Compound	Symmetry	Case	Functional	Remark	Result	expt.
Ni7Sn	P-6m2	neutral Ni monovacancy (V_Ni) (site 1 of 3), 24-atom cell	GGA-PBEsol	-	D(E) averaged from about 0.4 eV below to about 0.4 eV above EF 1.391 states/eV per atom; spin polarisation in the vicinity of the Fermi level -38.87 %; total magnetization of the cell 7.228 μB; largest local spin magnetic moment μ_spin 0.622 μB	-
BaYZn2Ge2	P63/mmc	neutral Ba-on-Y antisite, 36-atom cell	GGA-PBEsol	-	D(E) averaged from about 0.4 eV below to about 0.4 eV above EF 0.525 states/eV per atom	-
A15 V3Pd	Pm-3n	Ca substituting for V, 1 in 24	GGA-PBEsol	-	D(E) averaged from about 0.4 eV below to about 0.4 eV above EF 1.241 states/eV per atom	-
Ni3Sn2Sb2	P1	neutral Sb antisite on the Sn site (Sb_Sn) (6-fold site), 35-atom cell	r²SCAN+rVV10	-	D(E) averaged from about 0.4 eV below to about 0.4 eV above EF 0.414 states/eV per atom	-
PtTeSeS3	P1	-	optB88-vdW	-	D(E) averaged from about 0.4 eV below to about 0.4 eV above EF 0.258 states/eV per atom	-
Rh3Co4	Imm2	-	HSE06	-	D(E) averaged from about 0.4 eV below to about 0.4 eV above EF 0.455 states/eV per atom; spin polarisation in the vicinity of the Fermi level -49.37 %; largest local spin magnetic moment μ_spin 2.257 μB	-
SrCaBi6	P4/mmm	-	TASK	doubtful	D(E) averaged from about 0.4 eV below to about 0.4 eV above EF 0.494 states/eV per atom	-
Ta3Nb3W2C4	P3m1	P dopant on a C site (P_C) (next to 3 Nb and 3 W), 1 in 16	r²SCAN	-	D(E) averaged from about 0.4 eV below to about 0.4 eV above EF 0.363 states/eV per atom	-
Ta2Pd9Au	P4/mmm	neutral Pd vacancy (site 4 of 4), 24-atom cell	vdW-DF-C09	-	D(E) averaged from about 0.4 eV below to about 0.4 eV above EF 0.379 states/eV per atom	-
Ru5Ni2Pt	Cm	-	SOGGA11	-	D(E) averaged from about 0.4 eV below to about 0.4 eV above EF 1.300 states/eV per atom	-
D022 titanium trialuminide	-	Co dopant on an Al site (Co_Al) (site 1 of 2), 1 in 27	GGA-PBEsol	-	D(E) averaged from about 0.4 eV below to about 0.4 eV above EF 0.574 states/eV per atom; spin polarisation in the vicinity of the Fermi level -5.60 %; total magnetization of the cell 2.299 μB; largest local spin magnetic moment μ_spin 1.514 μB	-
La3Zn2Sn2	Immm	neutral La vacancy (7-fold site), 35-atom cell	GGA-PBEsol	-	D(E) averaged from about 0.4 eV below to about 0.4 eV above EF 0.852 states/eV per atom	-
Zr3TiN4	I4/mmm	-	vdW-DF-C09	-	D(E) averaged from about 0.4 eV below to about 0.4 eV above EF 0.398 states/eV per atom	-
IrPd3As8	R-3	P dopant on an As site (P_As) (next to 1 As and 3 Pd), 1 in 16	r²SCAN	-	D(E) averaged from about 0.4 eV below to about 0.4 eV above EF 0.305 states/eV per atom	-
TiCu9In2	C2/m	-	GGA-PBEsol	-	D(E) averaged from about 0.4 eV below to about 0.4 eV above EF 0.531 states/eV per atom	-
SrCaGaSi	Amm2	neutral Sr vacancy, 28-atom cell	HSE06	-	D(E) averaged from about 0.4 eV below to about 0.4 eV above EF 0.322 states/eV per atom	-
B11 TiAu	-	Ag dopant on an Au site (Ag_Au), 1 in 16	r²SCAN	-	D(E) averaged from about 0.4 eV below to about 0.4 eV above EF 0.533 states/eV per atom	-
ScNiZn4	Pmma	La dopant on a Sc site (La_Sc), 1 in 4	GGA-PBEsol	-	D(E) averaged from about 0.4 eV below to about 0.4 eV above EF 0.515 states/eV per atom	-
In4GaTe3Se2	Cm	-	r²SCAN	-	D(E) averaged from about 0.4 eV below to about 0.4 eV above EF 0.402 states/eV per atom	-
UPdSn	P6_3/mmc	neutral Sn monovacancy (V_Sn), 36-atom cell	r²SCAN	-	D(E) averaged from about 0.4 eV below to about 0.4 eV above EF 0.840 states/eV per atom; spin polarisation in the vicinity of the Fermi level 51.20 %; total magnetization of the cell 35.52 μB; largest local spin magnetic moment μ_spin 2.524 μB	-
SrAg7Zn5	C2	-	GGA-PBEsol	-	D(E) averaged from about 0.4 eV below to about 0.4 eV above EF 0.340 states/eV per atom	-
Ba2YFe3O8	P4/mmm	Br dopant on an O site (Br_O) (site 1 of 3), 12.5% Br	GGA-PBEsol	not the ground state	D(E) averaged from about 0.4 eV below to about 0.4 eV above EF 0.463 states/eV per atom; spin polarisation in the vicinity of the Fermi level -61.21 %; total magnetization of the cell 10.9 μB; largest local spin magnetic moment μ_spin 3.146 μB	-
FeSi	Pm-3m	In substituting for Si, 1 in 16	AM05	doubtful: the average over energy may be far from the value at the Fermi level itself, and can even change the other way	D(E) averaged from about 0.4 eV below to about 0.4 eV above EF 0.345 states/eV per atom	-
NbV4In	F-43m	-	HISS	-	D(E) averaged from about 0.4 eV below to about 0.4 eV above EF 0.822 states/eV per atom	-
Nb3Si5C8	P3m1	Ta dopant on a Nb site (Ta_Nb) (site 3 of 3), 8.33% Ta	MGGAC	-	D(E) averaged from about 0.4 eV below to about 0.4 eV above EF 0.318 states/eV per atom	-
TaPd9Zn2	P4/mmm	neutral Pd monovacancy (V_Pd) (site 1 of 4), 48-atom cell	BEEF-vdW	-	D(E) averaged from about 0.4 eV below to about 0.4 eV above EF 0.702 states/eV per atom	-
IrPdZnSn	I-4m2	neutral Sn monovacancy (V_Sn), 32-atom cell	LDA	-	D(E) averaged from about 0.4 eV below to about 0.4 eV above EF 0.315 states/eV per atom	-
YZnGa2	P4/mmm	neutral Y self-interstitial (Y_i), 32-atom cell	r²SCAN+rVV10	-	D(E) averaged from about 0.4 eV below to about 0.4 eV above EF 0.408 states/eV per atom	-
nickel aluminate	I4_1/amd	Sn dopant on a Ni site (Sn_Ni), 1 in 4	GGA-PBEsol	-	D(E) averaged from about 0.4 eV below to about 0.4 eV above EF 0.368 states/eV per atom; spin polarisation in the vicinity of the Fermi level -84.71 %; total magnetization of the cell 4.345 μB; largest local spin magnetic moment μ_spin 1.311 μB	-
PdPS	P213	-	HISS	-	D(E) averaged from about 0.4 eV below to about 0.4 eV above EF 0.343 states/eV per atom	-
D019 Fe3Ge	P6_3/mmc	-	LDA	-	D(E) averaged from about 0.4 eV below to about 0.4 eV above EF 1.047 states/eV per atom; spin polarisation in the vicinity of the Fermi level -21.07 %; largest local spin magnetic moment μ_spin 1.907 μB	ordered moment = 2 μB (hexagonal kagome, Mn3Sn type, for Fe)
Mo2RuAl5	P4/mmm	-	HSE06	-	D(E) averaged from about 0.4 eV below to about 0.4 eV above EF 0.470 states/eV per atom	-